DFT results

| Crystal | Symmetry | Theory | Volume per atom [Å³/atom] | measured |
|---|---|---|---|---|
| Ag3BO3 | R32, #155 | r2SCAN+rVV10 | 13.0 | volume = 13.59 Å³/atom (diffraction) |
| ScRhSn | P-62m, #189 | r²SCAN | 18.6 | - |
| RbMn4O8 | Cm, #8 | r2SCANh | 10.8 | - |
| Ba5Co2N4 | P4/ncc, #130 | r²SCAN | 24.5 | - |
| Ti2GeO6 | I4_1/amd, #141 | r2SCAN+rVV10 | 11.1 | - |
| BeNbTe | Cmcm, #63 | r2SCAN+rVV10 | 18.9 | - |
| TlFe3Te3 | P21/m | r²SCAN | 24.4 | TlFe3Te3 (P63/m): volume = 22.84 Å³/atom (diffraction) |
| K2SrAs6 | Pa-3, #205 | HSE | 30.3 | - |
| chalcopyrite BeSiAs2 | - | r2SCANh | 18.8 | - |
| TeSe | P3_221, #154 | r2SCAN+D4 | 31.0 | - |
| AgRhO2 | P6_3/mmc, #194 | r²SCAN | 12.8 | - |
| K2Se3 | Cmce, #64 | r²SCAN | 28.2 | K2Se3 (Cmc21): volume = 30.89 Å³/atom (diffraction) |
| Ba4NiP2 | I-42d | r²SCAN | 32.9 | - |
| Ti4Ag9C3 | R-3m, #166 | GGA-PBEsol | 14.5 | - |
| MgAl2S4 | I-4 | r²SCAN | 22.1 | MgAl2S4 (Pnma): volume = 19.10 Å³/atom (diffraction) |
| As3Se2 | R-3m | r2SCAN+rVV10 | 22.4 | - |